At the r²SCAN level, orthorhombic CuCoF5 (copper cobalt fluoride) (Pnma) shows a maximum local spin moment of 3.160 μ_B.

According to LDA, cubic Sr2CoWS6 (strontium cobalt tungsten sulfide) (Fm-3m) (at 8 GPa) has a maximum local spin moment of 0.548 μ_B.

According to r²SCAN, FeAl3B6O15 (R3) has a maximum local spin moment of 4.180 μ_B.

According to GGA-PBE, monoclinic CoZnSe2 (cobalt zinc selenide) (Cm) has a maximum local spin moment of 2.186 μ_B.

According to r²SCAN+rVV10, MnCd2S3 (I-4m2) (on the lattice of MnHg2S3) has a maximum local spin moment of 4.080 μ_B.

According to HSE, tetragonal Ba2TiMnO6 (barium titanium manganese oxide) (P4/mmm) (on the lattice of Ba2ZrMnO6) has a maximum local spin moment of 3.089 μ_B.

Experimentally, BaMnO3 (hexagonal, P63/mmc) has an ordered moment of 3 μB (for Mn, 1.8 K). At the GGA-PBE level, BaMnO3 (P63mc) (spins ferromagnetic) shows a maximum local spin moment of 2.813 μ_B.

At the r²SCAN level, orthorhombic Sr4La2Mn6O13 (strontium lanthanum manganese oxide) (Fmmm) shows a maximum local spin moment of 4.210 μ_B.

At the HSEsol level, Cr4OSe3Cl4 (Pmm2) (on the lattice of Cr4OS3Cl4) shows a maximum local spin moment of 3.165 μ_B.

According to r²SCAN, MnBi2O6 (P42/mnm) has a maximum local spin moment of 2.950 μ_B.

Measurements on unstrained CuCrS2 (R3m) find an ordered moment of 2.37 μB (for Cr, by neutron diffraction). At the r²SCAN level, rhombohedral CuCrS2 (copper chromium sulfide) (R3m) (+2% biaxial strain in the (0001) plane) shows a maximum local spin moment of 3.081 μ_B, a strain energy Es of 6.539 meV per atom and a mean biaxial stress (tension positive) of 3.271 GPa.

According to GGA-PBE, LiCaTiH6 (F-43m) (on the lattice of LiSrTiH6) has a maximum local spin moment of 0.506 μ_B.